Computed values

We ran MACE-MPA-0 (machine-learned potential) on Co3Ir [P-6m2] and found that its highest Gamma-point phonon wavenumber of the calculated cell is 241.0 cm^-1.
We ran HSE on SiP [Cm] and found that its theoretical electronic band gap is 0.93 eV. Experimentally, SiP (Cmc21) has a band gap of 1.71 eV.
We ran PET-OMat-S (machine-learned potential) on Al3PAsSb [P3m1] (remark: without LO-TO splitting) and found that its top zone-centre optical mode is 409 cm^-1.
We ran HISS on Pd [Fm-3m] (under biaxial strain of +1.5% in the (111) plane) and found that its density of states within about 0.2 eV of the Fermi energy is 1.325 states/eV per atom and its average band velocity magnitude at E_F is 4.100 10⁵ m/s.
We ran r2SCAN+SOC on D03 Fe3Ga [Fm-3m] (under an applied pressure of 6 GPa) and found that its density of states within about 0.2 eV of the Fermi energy is 0.902 states/eV per atom, its largest on-site spin moment is 2.616 μB and its max. abs. orbital moment on a single atom is 0.072 μB. As measured, Fe3Ga (Fm-3m) at ambient pressure has an ordered moment of 1.7 μB (for Fe).
We ran GGA-PBEsol on Y2HfP3 [P-3m1] and found that its volume per atom is 20.2 Å^3/atom.
When La2O3 [Pbcn] is calculated with r²SCAN, the average ε_∞ is 4.289 and the zero-frequency electronic refractive index (directional average) is 2.071. As measured, La2O3 (P-3m1) has an electronic permittivity of 4 (from refractive index squared). As measured, La2O3 (phase not stated) has a refractive index of 1.88 (at 525 nm, approximate, for 500-550 nm).
We ran GGA-PBEsol on MnPd2In [Fm-3m] (under biaxial strain of +1.5% in the (001) plane) and found that its volume per atom is 15.7 Å^3/atom.
When CdMg2S3 [Cc] is calculated with GGA-PBEsol, the total (electronic + ionic) dielectric constant is 7.5.
When chalcopyrite ZnSiP2 [I-42d] (-1% biaxial strain in the (100) plane) is calculated with DD-r2SCANH, the theoretical electronic band gap is 1.92 eV. Measurements on unstrained ZnSiP2 (chalcopyrite, I-42d) find a band gap of 2.07 eV.
We ran r²SCAN on TiCuIn [P63/mmc] and found that its ρλ figure of merit for basal-plane transport is 21.52 10⁻¹⁶ Ω m², its (ρλ)_c is 4.872 10⁻¹⁶ Ω m², its ν_H is 0.293, its longitudinal wave speed c_L in a polycrystal is 5.052 km/s, its isotropic aggregate V_S is 2.732 km/s and its elastic-constant Debye temperature T_D is 356.4 K.
We ran HSE on CsNbO3 [P4mm] and found that its volume per atom is 18.1 Å^3/atom. In experiments on CsNbO3 (P21/c), the volume is 18.67 Å³/atom (diffraction).
We ran HSE03 on MgMnCo2 [P4/mmm] (under biaxial strain of -0.75% in the (001) plane) (remark: doubtful: it relaxed to a cell whose proportions differ from the given one's by over 8%; without LO-TO splitting) and found that its top zone-centre optical mode is 249 cm^-1.
When V2PtSi2 [Immm] is calculated with PET-OMat-S (machine-learned potential), the volume per atom is 14.0 Å^3/atom.
When Ca4Zn3HgAs4 [P1] is calculated with r²SCAN, the volume per atom is 23.5 Å^3/atom.
We ran HSE on perovskite MgGeO3 and found that its D_calc is 5.277 g/cm³, its average distance from each atom to its closest neighbor is 1.915 angstrom, its unit cell dimension a is 5.119 angstrom, its lattice constant b is 7.217 angstrom, its length of lattice vector c is 4.939 angstrom and its mean Ge-site bond distance (CN = 6) is 1.894 angstrom. As measured, MgGeO3 (ilmenite, R-3) has a density of 4.97 g/cm³.